Computed values

| crystal | symmetry | theory | V/N [Å³ per atom] | experiment |
|---|---|---|---|---|
| Ru2B3 | P63/mmc | r2SCAN | 9 | volume = 9.36 Å³/atom (diffraction) |
| Ta2CuC | R-3m | r2SCAN | 14 | - |
| Bi4Ti3O12 | I-43d | PBEsol | 16 | Bi4Ti3O12 (Fmmm): volume = 12.97 Å³/atom (diffraction) |
| Tl4HgZn5Te8 | C2 | r2SCAN | 30 | - |
| MnF4 | I41md | r2SCAN+U | 11 | - |
| L12 Ni3Co | - | r2SCAN | 11 | - |
| AgAsSe | Pnma | r2SCAN | 26 | - |
| Hf3LiN4 | Pm-3m | r2SCAN | 11 | - |
| HgCaO2 | R-3m | r2SCAN+rVV10 | 17 | - |
| ErInO3 | R3c | r2SCAN | 13 | - |
| Ca12Se3F20 | C2/m | r2SCAN | 15 | - |
| NiCoMn6Th2P24 | R-3 | r2SCAN | 14 | - |